Computed values

| Compound | Space group | measured | Theory | Volume [Å³ per atom] |
|---|---|---|---|---|
| Na5LaW4O16 | I41/a | volume 15.02 Å³/atom (300 K, diffraction) | r2SCAN | 14.9 |